Calculated properties

monoclinic TlNbO4 (P2/c) was studied in r2SCAN meta-GGA, where its V/N equals 12.8 Å³/atom.

ScTiN2 (R-3m) was studied in r2SCAN meta-GGA, where its V/N equals 10.3 Å³/atom.

Within r2SCAN meta-GGA, trigonal CaPt6B4 (P-3m1) is found to have a V/N of 15.5 Å³/atom.

Within r²SCAN+rVV10, monoclinic Cs2Sr3Cl8 (C2/m) is found to have a V/N of 38.8 Å³/atom.

Within r²SCAN+U, cubic perovskite SrFeO3 is found to have a V/N of 11.4 Å³/atom.

Within r2SCAN meta-GGA, trigonal K2NaCl3 (P-3m1) is found to have a V/N of 27.9 Å³/atom.

Within PBE0, Ba7Bi(O2)8 (P1) is found to have a V/N of 17.4 Å³/atom.

monoclinic Li4CrTiO6 (C2) was studied in r²SCAN+U, where its V/N equals 8.6 Å³/atom.

Within r2SCAN meta-GGA, tetragonal FeNi4Zn3 (P4/mmm) is found to have a V/N of 11.5 Å³/atom.

tetragonal Sc27(CN)N26 (I4mm) was studied in r2SCAN meta-GGA, where its V/N equals 11.4 Å³/atom.

monoclinic Zn3In2Te6 (C2) was studied in r²SCAN+rVV10, where its V/N equals 31.6 Å³/atom.

Within r2SCAN meta-GGA, orthorhombic Th2FeB10 (Pbam) is found to have a V/N of 10.2 Å³/atom. In the lab, Th2FeB10 (Pbam) shows a volume of 10.19 Å³/atom (diffraction).

GeSi7 (P-43m) was studied in r2SCAN meta-GGA, where its V/N equals 20.4 Å³/atom.

Within r2SCAN meta-GGA, orthorhombic Y3Ga4 (Immm) is found to have a V/N of 22.6 Å³/atom.

Within r²SCAN+rVV10, defect chalcopyrite HgIn2Te4 (I-4) is found to have a V/N of 35.1 Å³/atom. When it is measured, the volume is 33.81 Å³/atom (diffraction).

rhombohedral Sr2Zr7O16 (R-3) was studied in r²SCAN0, where its V/N equals 12.6 Å³/atom.